Al2SnSi3O11 (P1)
functional: r²SCAN+rVV10
average volume per atom: 13.2 Å³ per atom

TaRu2 (P63/mmc)
functional: DFT (r2SCAN)
average volume per atom: 15.0 Å³ per atom

Pt5Ag3 (Amm2, #38)
functional: DFT (r2SCAN)
average volume per atom: 16.0 Å³ per atom

B4AlSb3As2 (Imm2)
functional: DFT (r2SCAN)
average volume per atom: 18.1 Å³ per atom

Zn4SSeTe2 (Cm, #8)
functional: SevenNet-0 (machine-learned potential)
average volume per atom: 25.7 Å³ per atom

Ga3NPSb (P3m1), at 4 GPa
functional: MACE-MPA-0 (machine-learned potential)
average volume per atom: 19.0 Å³ per atom

ScZrN2 (P4/mmm)
functional: LAK
average volume per atom: 12.0 Å³ per atom

Hg4MgSe2Te3 (Imm2)
functional: PET-OMat-S (machine-learned potential)
average volume per atom: 33.7 Å³ per atom

zincblende beryllium monoxide, under 2 GPa pressure
functional: PET-OMat-S+D3(BJ) (machine-learned potential)
average volume per atom: 6.8 Å³ per atom
experiment: BeO (P63mc) at ambient pressure: volume 6.90 Å³/atom (diffraction)

ordered Ta1.5Nb0.5Mo (P4/mmm, #123)
functional: hybrid DFT (HSE06)
average volume per atom: 17.0 Å³ per atom

ordered As2Se1.5Te1.5 (Cm, #8), -1% (100) biaxial strain
functional: PET-OMAD-S+D3(BJ) (machine-learned potential)
average volume per atom: 23.2 Å³ per atom

NbNiCu2 (P4mm)
functional: MACE-MPA-0 (machine-learned potential)
remark: doubtful: it relaxed to a cell whose proportions differ from the given one's by over 8%
average volume per atom: 13.4 Å³ per atom

CdZn3Se4 (R3m), -2.4% biaxial strain in the (11-20) plane
functional: Stillinger-Weber (force field)
average volume per atom: 23.2 Å³ per atom

KBrF (I4/mmm)
functional: DFT (PBEsol)
average volume per atom: 23.5 Å³ per atom

rhombohedral Bi2Se3 (R-3m), -4.5% uniaxial strain along [0001]
functional: PET-OMAD-S+D3(BJ) (machine-learned potential)
average volume per atom: 26.3 Å³ per atom
experiment: unstrained Bi2Se3 (R-3m): volume 28.38 Å³/atom (diffraction)

Cu4Ra2AsP3 (Amm2, #38)
functional: DFT (r2SCAN)
average volume per atom: 20.7 Å³ per atom